DFT results

formula; symmetry; case; theory; remark; result; measured
In2Se3 (indium sesquiselenide); #160; temperature: 300; r2SCAN+rVV10; -; c-axis phonon thermal conductivity κph at T = 300 K (Boltzmann transport equation, r²SCAN meta-GGA) 0.95 W/m·K; In2Se3 (α): thermal conductivity 1.05 W/(m K) (300 K)
RhPt; #166; -; DFT (r2SCAN); -; "modulus of rigidity 111 GPa; tensile modulus 295 GPa"; -
SiTeSe; #14; -; hybrid DFT (HSE06); -; theoretical smallest valence-to-conduction band separation at the same k-point 2.20 eV; -
Sr7Mn4O13; P21/c; -; r2SCAN+U; -; "MFP above which phonons contribute half of κL at 300 K from the Boltzmann transport equation with r²SCAN+U 19.0 nm; Γ_4ph/Γ_total of heat-carrying phonons at 300 K (r2SCAN+U, BTE) 8.2 %"; -
ZnAu2SiTe4; #121; -; DFT (r2SCAN); -; ΔEf -0.13 eV per atom; -
Be3CrN4; #215; -; hybrid DFT (HSE06); -; theoretical smallest valence-to-conduction band separation at the same k-point 3.06 eV; -
NiNb2O6; P42/n; -; r2SCAN+U; -; "modulus of rigidity 70 GPa; tensile modulus 185 GPa"; -
ZnGeP2 (zinc germanium diphosphide); #33; -; hybrid DFT (HSE06); -; theoretical band gap 1.77 eV; ZnGeP2 (I-42d): band gap 2.05 eV (experimental pseudodirect gap quoted from Landolt-Börnstein)
TlBiTe2 (thallium bismuth ditelluride); #227; -; r2SCAN+rVV10; -; compression modulus 37 GPa; -
Ag2ZnTiSe4; #121; temperature: 600, bands: hse06, carriers: holes, doping: 19; phonons at Γ and the response to a field (r2SCAN); -; "static dielectric constant εs (AMSET input) 12.5; effective polar optical phonon energy 21 meV"; -
GaAlSe2Br2; #6; -; Meep, on r2SCAN with the gap of HSE06; -; "wire grid polarizer contrast ratio at 193 nm 37.2 dB; pass-axis transmittance of the wire grid at 193 nm 21 %"; -
rhombohedral germanium(II) telluride; -; temperature: 300; hybrid DFT (HSE06); -; "lattice contribution to the thermal conductivity at 300 K, maximum over all directions (Boltzmann transport, HSE06) 4.98 W/m·K; Tr(κL)/3 of the isotope-pure crystal at 300 K from the phonon Boltzmann equation with HSE06 4.35 W/m·K; 4-phonon scattering normalised by total scattering for heat-transporting modes at 300 K (phonon Boltzmann equation, HSE06 hybrid DFT) 14.1 %; mean free path above which phonons carry half of the heat at 300 K (Boltzmann transport, HSE06) 17.8 nm; aa component of the lattice thermal conductivity tensor at 300 K (phonon Boltzmann equation, DFT-HSE06) 4.98 W/m·K; lattice thermal conductivity κb at 300 K from HSE06 BTE calculations 4.98 W/m·K"; thermal conductivity 3 W/(m K) (1e+21 carriers per cm³, 300 K, lattice part, pristine, p-type)
InMo(BO3)2; #148; temperature: 300, mass of: In, mass: 96.0; Boltzmann equation in r2SCAN+U, with In's mass set to 96; without scattering by spins; "lattice thermal conductivity along the b axis at 300 K (BTE, r2SCAN+U) with the atomic mass of one element modified 23.80 W/m·K; κL along c at 300 K (r2SCAN+U BTE, modified mass for one element) 20.60 W/m·K"; -
KLuMo2O8 (potassium lutetium double molybdate); #60; -; hybrid DFT (HSE06); -; theoretical smallest valence-to-conduction band separation at the same k-point 4.98 eV; -
AlB2-type scandium diboride; -; -; a learned potential, harmonic, on a structure that the potential relaxed and DFT didn't; -; "lowest Γ-point optical phonon frequency from a machine-learned potential (negative if imaginary) 425 cm^-1; ω_max(Γ) (MLIP, no LO-TO splitting) 808 cm^-1; MLIP-predicted frequency of the softest cell-doubling mode (negative for an unstable mode) 261 cm^-1; largest imaginary phonon frequency from a machine-learning potential (given as negative, 0 if none) 0 cm^-1; highest phonon frequency from a machine-learned interatomic potential 813 cm^-1; mean phonon frequency ⟨ω⟩ (MLIP) 496 cm^-1"; -
TiO2; Pbcn; -; r2SCANh; -; V/N 10.2 A^3/atom; TiO2 (P42/mnm): volume 10.41 Å³/atom (diffraction)